Simulation summary

YNiGe$_{2}$ [#63] was studied in MACE-MPA-0 (machine-learned potential), where its mean atomic volume equals 18.1 Å3/atom. Within r2SCAN, La$_{4}$RhAg$_{2}$In [#166] is found to have a mean atomic volume of 27.1 Å3/atom. Within PET-MAD-S 1.6 (machine-learned potential), MgCdZnHgTe$_{4}$ [#25] is found to have a mean atomic volume of 33.1 Å3/atom. In experiments on unstrained VSe (P63/mmc), the volume is 16.59 Å³/atom (diffraction). VSe [P63/mmc] (-1% biaxial strain in the (0001) plane) was studied in PBEsol (remark: not the ground state), where its mean atomic volume equals 16.5 Å3/atom. TiNi3Ge2 [P63/mmc] (-0.8% uniaxial strain along [0001]) was studied in PBEsol, where its mean atomic volume equals 12.4 Å3/atom. CaAu4Sb2 [R-3m] was studied in PBEsol, where its mean atomic volume equals 21.5 Å3/atom. Within PET-OMAD-S+D3(BJ) (machine-learned potential), In3PAs2 [Imm2] (+1.6% biaxial strain in the (001) plane) is found to have a mean atomic volume of 26.7 Å3/atom. In experiments on unstrained SiC (P3m1), the volume is 10.33 Å³/atom (diffraction). 36H-SiC [P3m1] (+1.5% uniaxial strain along [0001]) was studied in EDIP (force field), where its mean atomic volume equals 10.5 Å3/atom. Experimentally, unstrained CsPrCdSe3 (Cmcm) has a volume of 32.43 Å³/atom (153 K, diffraction). CsPrCdSe$_{3}$ [#63] (ε$_{biax}$ = -1% in the (001) plane) was studied in MACE-MPA-0 (machine-learned potential), where its mean atomic volume equals 34.0 Å3/atom. Experimentally, KNbO3 (P4mm) at ambient pressure has a volume of 12.98 Å³/atom (diffraction). KNbO3 [Pm-3m] (at 16 GPa) was studied in PET-MAD-S 1.6+D3(BJ) (machine-learned potential), where its mean atomic volume equals 11.7 Å3/atom. Pd3AuSn6 [R-3m] was studied in HSEsol, where its mean atomic volume equals 21.4 Å3/atom. Within r2SCAN, HgIn$_{4}$Sb$_{4}$S [#160] is found to have a mean atomic volume of 33.6 Å3/atom.